DFT results

Rh3AgCu2Al2 in Pmmm (+0.8% uniaxial strain along [010]) was studied in r2SCAN, where its length of lattice vector a equals 4.153 Å, its lattice parameter b equals 4.288 Å, its unit-cell edge length c equals 6.027 Å, its crystal density equals 9.246 g/cc, its mean NN distance equals 2.548 Å and its shortest Rh–neighbor distance in the first coordination shell equals 2.517 Å.

Ni7Ag in No. 225 (lattice parameters set to Cu7Ag values) was studied in PBEsol, where its net spin moment equals 0.50 μB/atom.

Ba3SiS4O in No. 160 (at a pressure of 1 GPa) was studied in HSE06, where its volume equals 27.4 Å³ per atom.

Within HSE06, Ag2In2GaSn3 in No. 21 (remark: doubtful: it relaxed to a cell whose proportions differ from the given one's by over 8%) is found to have a volume of 23.5 Å³ per atom.

UPtPb in No. 189 was studied in PBEsol, where its volume equals 22.3 Å³ per atom.

TiPt2S6 in No. 162 was studied in r²SCAN+rVV10, where its crystal density equals 5.915 g/cc, its mean NN distance equals 2.400 Å, its length of lattice vector a equals 6.010 Å, its unit-cell edge length c equals 5.657 Å and its mean Pt-site bond distance (CN = 6) equals 2.395 Å.

ZrCrIr6 in No. 123 (lattice parameters set to TaCrIr6 values) was studied in MS0, where its net spin moment equals 0.16 μB/atom.

Within rev-vdW-DF2, CrPt3Se8 in No. 12 is found to have a volume of 20.6 Å³ per atom.

MnAl in P4/mmm (spins 120° spiral) was studied in PBEsol, where its net spin moment equals 0.00 μB/atom.

Sc4AsSe3 in No. 65 (uniaxial [010] strain of +3%) was studied in r²SCAN+rVV10, where its density of electronic states g(E) within roughly 0.2 eV on either side of the Fermi level equals 0.491 states/eV per atom.

La4SiSbS2 in No. 74 was studied in SevenNet-0 (machine-learned potential), where its volume equals 28.9 Å³ per atom.

Within rVV10, Ni5GaSe2 in No. 139 (-3% biaxial strain in (001), no Poisson relaxation) is found to have a density of electronic states g(E) within roughly 0.2 eV on either side of the Fermi level of 0.531 states/eV per atom, an E(ε) − E(0) of 18.79 meV atom⁻¹ and a mean in-plane stress σ_∥ (positive = tensile) of -7.365 GPa.

Within PBEsol, Al2SSe2 in No. 109 (at a pressure of 1 GPa) is found to have a volume of 25.9 Å³ per atom.

Within MACE-MPA-0 (machine-learned potential), Al6O in R-3m (on the lattice of Ga6O) is found to have a lowest zone-centre optic mode frequency (negative when imaginary) of 74.91 cm-1.

Within r2SCAN, CaNi4O8 in No. 166 is found to have a formation energy from the elements of -1.40 eV per atom.

diamond cubic Si was studied in AM05, where its volume equals 20.1 Å³ per atom. In experiments on Si (Fd-3m), the volume is 20.02 Å³/atom (298 K, diffraction).